Simulation summary

cubic NiV₃ (Pm3̄n, No. 223) by PBEsol+SOC → calculated band gap Eg 0.00 eV; vs expt.: band gap 0 eV (A15, a metal, no gap)
tetragonal Ga₃In₂As₄Sb (I4̄m2, No. 119) by LAK (remark: doubtful: it includes the strain energy of another functional's geometry) → E_f -0.37 eV per atom
tetragonal MgLi₂Sr₂O₂Se₂ (I4/mmm, No. 139) by GGA-PBEsol → E_f -2.10 eV per atom
trigonal SnZrHfBa₃O₉ (P3m1, No. 156) by r²SCAN → ρ_calc 7.211 g/cc, nearest-neighbor distance averaged over all atoms 2.251 Å, unit cell dimension a 5.897 Å, lattice parameter c 7.222 Å, Zr-site bond length averaged over the 6 nearest neighbours 2.098 Å
tetragonal IrCrTa₂ (P4/mmm, No. 123), (001)-plane biaxial strain: -2.4% by r²SCAN → density of states within about 0.2 eV of the Fermi energy 0.598 states/eV per atom, ⟨vF⟩ 3.783 10⁵ m/s, strain energy per atom 13.05 meV per atom, average in-plane stress (tensile positive) -5.986 GPa
monoclinic gallium(III) sulfide by r²SCAN+D4 → mean clamped-ion dielectric constant 5.461, n_avg (long-wavelength limit, mean over directions) 2.337; vs expt.: Ga2S3 (γ, F-43m): electronic permittivity 5.8 (298 K, infrared reflectivity)
hexagonal FeVSb (P6₃/mmc, No. 194) by HSE (remark: doubtful) → spin polarisation in the vicinity of the Fermi level 13.08 %, maximum local spin moment 2.566 μB
rhombohedral gallium nitride (R3m, No. 160), (0001)-plane biaxial strain: +0.8% by r²SCAN → unit cell dimension a 3.207 Å, lattice parameter c 38.79 Å, ρ_calc 6.038 g/cc, nearest-neighbor distance averaged over all atoms 1.952 Å, minimum first-shell coordination distance d_min of Ga 1.950 Å, d_max from Ga to its first coordination shell 1.958 Å; vs expt.: unstrained GaN (zincblende, wurtzite): density 6.1 g/cm³ (300 K)
Ag2MgSiO4 (I-42m) by HSE → calculated direct band gap 2.573 eV, hole effective mass (harmonic mean over directions) 2.335 m_0
ZrHf2Ru (P4mm) by optPBE-vdW → density of states within about 0.2 eV of the Fermi energy 1.079 states/eV per atom, ⟨vF⟩ 3.455 10⁵ m/s
Hf4Mo (R-3m) by HSE (remark: doubtful: it includes the strain energy of another functional's geometry) → E_f 0.06 eV per atom
monoclinic ZnMn₃S₂Te₂ (Pm, No. 6) by HSE → calculated band gap Eg 2.16 eV
orthorhombic ZnSnN2 (Pna21) by GGA-PBEsol → E_f -0.06 eV per atom
hexagonal barium disilicide (P6/mmm, No. 191) by GGA-PBEsol → mean atomic volume 24.2 Å³ per atom; vs expt.: volume 26.87 Å³/atom (diffraction)
rhombohedral TlNi₂Fe₂ (R3̄m, No. 166) by HSE12s → mean atomic volume 15.3 Å³ per atom
rutile tin dioxide by PBEsol+D3(BJ)-ATM+SOC (remark: without LO-TO splitting) → highest phonon wavenumber at q = 0 (without LO–TO splitting) 747 cm-1; vs expt.: highest zone-centre phonon 777 cm⁻¹ (rutile, single crystal, B2g mode)
tetragonal ordered Ga₀.₂Al₀.₈P (I4̄, No. 82) by GGA-PBEsol → ε(0) 10.9
tetragonal ZnZr₂La (P4/mmm, No. 123) by r²SCAN → ρph(300 K) in the ab plane 42.55 μΩ·cm, phonon resistivity ρph parallel to c at T = 300 K 79.97 μΩ·cm, e-ph coupling constant 0.534, electron mean free path at 300 K 3.719 nm
tetragonal NiK₂Sr₂O₂Te₂ (I4/mmm, No. 139) by GGA-PBEsol (remark: not the ground state) → magnetic moment per atom 0.15 μB per atom
calcite-type magnesium carbonate, (0001)-plane biaxial strain: +1.5% by PET-OMat-S (machine-learned potential) → mean atomic volume 9.8 Å³ per atom; vs expt.: unstrained MgCO3 (R-3c): volume 9.31 Å³/atom (297 K, diffraction)
rhombohedral ordered Si₀.₅Ge₀.₃Sn₀.₂ (R3m, No. 160), under 1 GPa pressure by r²SCAN → ΔV/V0 -1.339 %
orthorhombic NiSc₂As (Amm2, No. 38), -3% equibiaxial strain in (001), other strain components zero by GGA-PBEsol (remark: without LO-TO splitting) → highest phonon wavenumber at q = 0 (without LO–TO splitting) 302 cm-1
orthorhombic AlPtLa₂ (Amm2, No. 38) by BEEF-vdW → mean atomic volume 27.4 Å³ per atom
hexagonal In₂Ni₄ScLa (P6̄m2, No. 187) by r²SCAN → ρph(300 K) in the ab plane 21.39 μΩ·cm, phonon resistivity ρph parallel to c at T = 300 K 50.16 μΩ·cm, e-ph coupling constant 0.372, electron mean free path at 300 K 5.492 nm
RbNa2YCl6 (R3) by SOGGA11-X → calculated direct band gap 8.418 eV
rhombohedral RuNb₄ (R3̄m, No. 166) by HSE → density of states within about 0.4 eV of the Fermi energy 0.532 states/eV per atom, arithmetic mean of the Voigt and Reuss shear moduli 75.87 GPa, Young's modulus (Voigt–Reuss–Hill average) 204.0 GPa, elastic modulus C11 318.4 GPa, elastic modulus C12 152.8 GPa, elastic modulus C13 187.4 GPa
tetragonal ZnPd₆Hf (P4/mmm, No. 123), +1.5% equibiaxial strain in (001), other strain components zero by r²SCAN → softest optical mode frequency at q = 0 (negative if unstable) 92.43 cm-1
MgZn6Te7 (R3m) by PET-OMat-S (machine-learned potential) (remark: without LO-TO splitting) → highest phonon wavenumber at q = 0 (without LO–TO splitting) 276 cm-1
TaVPd2Al2 (P-4m2) by GGA-PBEsol → mean atomic volume 17.2 Å³ per atom
tetragonal CuRhHf₄ (P4/mmm, No. 123), using the Hf₄RhAu cell parameters by GGA-PBEsol → ρ0λ along c 29.96 10⁻¹⁶ Ω m²
tetragonal bismuth oxyselenide (I4/mmm, No. 139), +0.5% uniaxial strain parallel to [001] by HSE → calculated direct band gap 2.261 eV
rhombohedral CoPtO₂ (R3̄m, No. 166), (101̄0)-plane biaxial strain: +3% by GGA-PBEsol (remark: doubtful: the average over energy may be far from the value at the Fermi level itself, and can even change the other way) → density of states within about 0.2 eV of the Fermi energy 0.259 states/eV per atom